Computed values

Within r2SCAN meta-GGA, a (211) slab of Tl$_3$TaO$_4$ (I$\bar{4}$3m, cubic) (remark: perhaps lowered by a distortion) is found to have a surface energy of 0.1 J/m².

Ag7HgZrNb7O24 (R3) was studied in r²SCANh, of the electrons alone, at long wavelengths, where its refractive index equals 2.348 and its birefringence equals 0.097.

In the lab, HfB (phase not stated) shows a formation enthalpy of -1.02 eV/atom (298 K). FeB-type HfB (Pnma) was studied in r2SCAN meta-GGA, where its formation energy equals -0.8 eV per atom.

Within r²SCAN+rVV10, a (0001) slab of GeSiBr (P$\bar{3}$m1, trigonal) is found to have an ionization energy of 5.4 eV.

bismuth tellurium iodide (R$\bar{3}$m, rhombohedral) was studied in r²SCAN+rVV10, where its magnetic moment equals 0.0 μB per atom.

Within r²SCAN+rVV10, a (10$\bar{1}$1) slab of MgTeS$_3$ (P6$_3$, hexagonal) is found to have a surface energy of 0.5 J/m².

Experimentally, BiF3 (Fm-3m) has a volume of 12.09 Å³/atom (295 K, diffraction). BiF3 (P63/mmc) was studied in r2SCAN meta-GGA, where its volume equals 13 Å³ per atom.

Within HSE06 hybrid DFT, MnAl$_3$Sb$_3$Se (R3m, rhombohedral) is found to have a formation energy of -0.5 eV per atom.

pyrochlore lead pyrotantalate (Fd$\bar{3}$m, cubic) was studied in HSE06 hybrid DFT, where its computed band gap equals 2.6 eV.

Mg2FeAl3O8 (Imm2) was studied in r²SCAN+U, where its magnetic moment equals 0.0 μB per atom.

Within r2SCAN meta-GGA, BaFe$_3$PtSb$_{12}$ (R$\bar{3}$, rhombohedral) is found to have a magnetic moment of 0.0 μB per atom.

Heusler ScPd2Sn (Fm-3m) was studied in r²SCAN+rVV10, where its formation energy equals -0.9 eV per atom.

ScGa$_3$S$_6$ (P3$_1$, trigonal) was studied in r2SCAN meta-GGA, where its volume equals 23 Å³ per atom.

Within r2SCAN meta-GGA, a (100) slab of CsBa$_2$SiO$_4$F (I4/mcm, tetragonal) is found to have a surface energy of 0.6 J/m².

Within anisotropic Eliashberg theory in r²SCAN, ZrMoGeC (P$\bar{6}$m2, hexagonal) is found to have a superconducting temperature by anisotropic Eliashberg theory in r2SCAN of 3.2 K.

Within r2SCAN meta-GGA, Ga3Al (Pm-3m) is found to have a root-mean-square Fermi velocity of 16.03 10⁵ m/s, a plasma frequency along a of 12.13 eV, a plasma frequency along b of 12.13 eV and a plasma frequency along c of 12.13 eV.

As measured, AlNbO4 (C2/m) has a thermal conductivity of 2 W/(m K) (polycrystal, 90.6% dense, 298 K, laser flash with DSC heat capacity). Within Boltzmann equation in r²SCAN, monoclinic aluminum orthoniobate (C2/m, monoclinic) is found to have a share of the lattice thermal conductivity that is tunnelling between modes at 300 K by the Boltzmann equation in r2SCAN of 2.35 %, a ratio of the best direction's lattice thermal conductivity to the worst's at 300 K by the Boltzmann equation in r2SCAN of 1.44, a lattice thermal conductivity in its worst direction at 300 K by the Boltzmann equation in r2SCAN of 14.72 W/(m K), a mean width of the phonons, as a share of their frequency, at 300 K by the Boltzmann equation in r2SCAN of 1.32 % and a mean lattice thermal conductivity at 300 K by the Boltzmann equation in r2SCAN of 17.06 W/(m K).

CsSn3SiB7N7F11 (P1) was studied in HSE06 hybrid DFT (remark: without LO-TO splitting), where its highest zone-center phonon equals 1550 cm⁻¹.

IrSn (P$\bar{6}$2m, hexagonal) was studied in r2SCAN meta-GGA, where its density equals 12.99 g/cm³, its cohesive energy equals 5.43 eV/atom and its states at Fermi level equals 0.19 per eV per atom.

Within r2SCAN meta-GGA, Bi$_3$ScO$_7$ (C222$_1$, orthorhombic) is found to have a formation energy of -1.7 eV per atom.

Experimentally, As4S3 (Pnma) has a volume of 26.08 Å³/atom (diffraction). dimorphite (tetraarsenic trisulfide) (Pnma, orthorhombic) was studied in r²SCAN+rVV10, where its volume equals 26 Å³ per atom.

Y$_3$Zn$_2$Al$_2$Ge$_4$As (P2/m, monoclinic) was studied in r2SCAN meta-GGA, where its density equals 5.35 g/cm³, its energy above competing phases equals -4 meV/atom, its cohesive energy equals 4.15 eV/atom and its states at Fermi level equals 0.12 per eV per atom.

Within r2SCAN meta-GGA, the (103) surface of Zr5Si4 (P41212) is found to have a surface energy of 2.1 J/m².

Within HSE06 hybrid DFT, Zr$_2$ON$_2$ (Ibca, orthorhombic) is found to have a computed least direct gap of 2.89 eV.